PBEsol+SOC gives Ir7Pt in Cmmm, #65 (biaxially strained by +2.4% in the (010) plane) a near-Fermi-level density of states (DOS, window half-width ≈ 0.2 eV) of 1.142 states/eV per atom.
r2SCAN meta-GGA predicts that LaZrNO2 in Pmma (at 5 GPa) has a cell length a of 5.938 Å, a b of 3.953 Å, a c of 5.982 Å, a D_calc of 6.531 g cm⁻³, an average distance from each atom to its closest neighbor of 2.141 Å and a minimum first-shell distance around La of 2.411 Å.
DFT (PBEsol) gives Co2PtPd2Ni3 in Pmm2, #25 a volume per atom of 12 Å³/atom.
SevenNet-l3i5 (machine-learned potential) predicts that Sr2TiNbO6 in P4/mmm has a volume per atom of 13 Å³/atom.
WC gives PrScAgZn in P4mm, #99 a calculated energy gap of 0.0 eV.
r2SCAN meta-GGA predicts that CaPd2 in Fd-3m (on the lattice of CaAl2) has a calculated energy gap of 0.0 eV.
DFT (PBEsol) gives zinc-blende SiGe in F-43m (-0.5% biaxial strain in the (001) plane) a D_calc of 3.963 g cm⁻³, an average distance from each atom to its closest neighbor of 2.393 Å, a minimum first-shell distance around Ge of 2.393 Å, a maximum first-shell bond length around germanium of 2.393 Å and a strain component in the direction normal to (001) of 0.379 %.
r2SCAN meta-GGA gives InGa2P2Sb in I-4m2, #119 a lowest zone-centre optic mode frequency (negative when imaginary) of 62.75 cm⁻¹.
DFT (PBEsol) predicts that HfCrC2 in R-3m, #166 has a net spin moment of 0.4 Bohr magnetons per atom.
revPBE gives Sb2FeGaO6 in R3, #146 (remark: doubtful: it includes the strain energy of another functional's geometry) an E_f of -1.1 eV atom⁻¹.
DFT-LDA predicts that Ag2In in P6_3/mmc, #194 (remark: doubtful: it includes the strain energy of another functional's geometry) has an E_f of 0.0 eV atom⁻¹.
SevenNet-0 (machine-learned potential) gives ScTiN2 in P4/mmm, #123 an E_f of -1.9 eV atom⁻¹.
PET-OMat-S (machine-learned potential) predicts that rhombohedral LaAlO3 in R-3c (+1.6% biaxial strain in the (0001) plane) has an energy difference ΔE with respect to the unstrained lattice of 7.073 meV atom⁻¹ and an average in-plane stress (tensile positive) of 6.194 GPa.
PET-MAD-S 1.6 (machine-learned potential) predicts that ordered InP0.8As0.2 in R3m, #160 has an E_f of -0.4 eV atom⁻¹.
rev-vdW-DF2 predicts that Si2SbAsTe5 in P3m1, #156 (ordered, space group P3m1, 10% unlike pairs) has a near-Fermi-level density of states (DOS, window half-width ≈ 0.4 eV) of 0.346 states/eV per atom and an energy relative to the P3m1 ordering with 20% unlike pairs of 8.653 meV atom⁻¹.
WC gives W2Mo2S7Se in Pm, #6 (-1% [010] uniaxial strain) a calculated energy gap of 0.8 eV.
DFT (PBE) predicts that Na2SrV4 in Ima2, #46 has an E_f of 0.8 eV atom⁻¹.
DFT (PBE) gives Ag2S in Pn-3m, #224 a VRH Poisson's ratio of 0.488.
Stillinger-Weber (force field) gives CdHgSTe in R3m (-3% biaxial strain in the (0001) plane) (remark: without LO-TO splitting) a highest Γ-point phonon frequency of 342 cm⁻¹.
AM05 gives CdSn5O6 in P4mm, #99 (constrained to the MgSn5O6 lattice) a near-Fermi-level density of states (DOS, window half-width ≈ 0.4 eV) of 0.152 states/eV per atom.
PBE+D3(BJ) predicts that SnSSe in Cm (+1.6% biaxial strain in the (001) plane, other dimensions held) has an average distance from each atom to its closest neighbor of 2.655 Å, a minimum first-shell distance around S of 2.612 Å and a maximum first-shell bond length around sulfur of 2.639 Å.
r2SCAN meta-GGA predicts that V3Pb in P6_3/mmc, #194 has a volume per atom of 16 Å³/atom. As measured, V3Pb (Pm-3n) has a volume of 15.04 Å³/atom (diffraction).
PET-OMat-S (machine-learned potential) gives Ba2TiSnO6 in P4/mmm (-2.4% biaxial strain in the (100) plane) an energy difference ΔE with respect to the unstrained lattice of 15.78 meV atom⁻¹ and an average in-plane stress (tensile positive) of -7.931 GPa.
PET-OMAD-S (machine-learned potential) gives Ti2Ge2SeS in P4mm, #99 a volume per atom of 16 Å³/atom.
r2SCAN meta-GGA predicts that HfNbWC3 in P3m1, #156 has a volume per atom of 11 Å³/atom.
DFT (PBEsol) gives GaAl2P3 in P3m1, #156 (constrained to the GaAl2As3 lattice) a calculated direct band gap of 1.390 eV.
PW91 gives BaSrZrSnO6 in F-43m, #216 a calculated energy gap of 4.0 eV.
revPBE predicts that GaP in P6_3/mmc, #194 has a calculated energy gap of 0.0 eV. As measured, GaP (F-43m) has a band gap of 2.26 eV (300 K).
DFT (PBE) predicts that AuSn2 in Fm-3m, #225 has a volume per atom of 26 Å³/atom. In experiments on AuSn2 (Pbca), the volume is 23.88 Å³/atom (diffraction).
DFT (PBE) gives SnSi6C7 in R3m, #160 (-1.5% [11-20] uniaxial strain) a volume per atom of 11 Å³/atom.
r2SCAN meta-GGA predicts that AlGaO3 in R3c, #161 (biaxially strained by +1.2% in the (0001) plane) has a harmonic mean of the directional hole effective masses of 1.656 m_e, an energy difference ΔE with respect to the unstrained lattice of 4.431 meV atom⁻¹ and an average in-plane stress (tensile positive) of 6.440 GPa.
r2SCAN meta-GGA gives BaCo2O3 in Cmmm, #65 a largest atomic spin magnetic moment of 2.500 μ_B.